DFT results

With PET-OMat-S (machine-learned potential), we obtain for Pt3PdGeSi3 in Pm a B_0 of 156 GPa.
With PBEsol, we obtain for gahnite (zinc aluminate) a V/N of 10 A^3/atom. In the lab, ZnAl2O4 (Fd-3m) shows a volume of 9.44 Å³/atom (diffraction).
Calculations on wurtzite indium antimonide (optimized starting from the Cmc2_1 phase) with WC (remark: doubtful: it includes the strain energy of another functional's geometry) yield a total energy with respect to the NaCl-type structure of -62.55 meV atom⁻¹.
With r2SCAN+rVV10, we obtain for B1 scandium antimonide (remark: without LO-TO splitting) a highest optical phonon frequency at Γ of 216 1/cm.
With PBEsol, we obtain for wurtzite boron arsenide in P63mc, #186 (+2.4% biaxial strain parallel to (0001)) a lattice parameter a of 3.442 Å, a lattice parameter c of 5.547 Å, a ρ_calc of 5.003 g/cm^3, an average distance from each atom to its closest neighbor of 2.088 Å, a minimum first-shell coordination distance d_min of B of 2.088 Å and a longest B bond length in the first coordination shell of 2.102 Å. Measurements on unstrained BAs (F-43m) find a density of 5.22 g/cm³.
Calculations on InAl2P2Sb in P3m1, #156 with PET-MAD-S 1.6 (machine-learned potential) (remark: without LO-TO splitting) yield a highest optical phonon frequency at Γ of 426 1/cm.
Calculations on L10 PtZn with PET-OMat-S (machine-learned potential) yield a V/N of 15 A^3/atom. As measured, PtZn (P4/mmm) has a volume of 14.40 Å³/atom (diffraction).
Calculations on TiO2 (titanium dioxide) in Fd-3m, #227 (+2.25% biaxial strain parallel to (001)) with LDA yield an E_strained − E_unstrained of 4.495 meV atom⁻¹ and a mean in-plane stress σ_∥ (positive = tensile) of 1.424 GPa.
Calculations on TiTa2Si6 in C222, #21 (ε_[010] = -1%, uniaxial) with PBEsol yield a V/N of 14 A^3/atom.
Calculations on PbSnBi2 in P-6m2 with LDA yield a formation energy from the elements of 0.2 eV per atom.
Calculations on MgPbSe2 in R-3m, #166 with PBEsol yield a lattice parameter a of 4.074 Å, a lattice parameter c of 20.32 Å, a ρ_calc of 6.643 g/cm^3 and an average distance from each atom to its closest neighbor of 2.837 Å.
Calculations on TiSiC2 in R3m, #160 with PET-OMat-S (machine-learned potential) yield a shear modulus (VRH average) of 66.56 GPa, an E_VRH of 176.8 GPa, an elastic stiffness constant C11 of 315.5 GPa, an elastic stiffness constant C12 of 99.17 GPa, an elastic stiffness constant C13 of 92.90 GPa and an elastic stiffness constant C33 of 347.7 GPa.